Simulation summary

compound  symmetry  system  theory  theoretical direct band gap [eV]  experimental value
CdHgSeTe  P3m1  (11-20) surface, 4.5 Å film  PBEsol  1.743  -
ilmenite-type LiTaO3  R-3  -  HSE06@PBE  6.338  LiTaO3 (R3c): smallest direct gap 4.9 eV (298 K)
PbGeS3  P21/c  sheet, 1 layer  rev-vdW-DF2  2.141  bulk PbGeS3 (monoclinic, P21/c): band gap 2.4 eV
monoclinic Mg₅Zn₂O₇(100) surface  C2/m  9.4-Å-thick slab  PBE+D3  2.777  -
monoclinic ZrO₂(010) surface  -  5.2-Å-thick slab  HSE06@PBE  3.655  bulk ZrO2 (monoclinic, P21/c): smallest direct gap 5.3 eV (electron energy loss spectroscopy)
orthorhombic AgAuS  Cmcm  -  HSE06@PBE  1.221  -
orthorhombic Cd₃SeS₂(100) surface  Imm2  10.4-Å-thick slab  r2SCAN  1.873  -
monoclinic Ga₃AlP₂As₂(010) surface  Cm  8.0-Å-thick slab  PBEsol+D3  1.544  -
akimotoite (MgSiO3)  R-3  (0001) surface, 13.7 Å film  PBE+D3(BJ)  4.588  bulk MgSiO3 (enstatite, Pbca): band gap 8.8 eV (300 K, normal-incidence specular reflectance)
tetragonal Li₄PH(001) surface  I4₁/a  15.1-Å-thick slab  HSE06@PBE  2.242  -
trigonal SiSSe  P3m1  free-standing 2D crystal, 4 layers thick  HSE03  1.353  -
orthorhombic PbCdS₂(100) surface  Pmn2₁  5.8-Å-thick slab  HSE06  1.445  -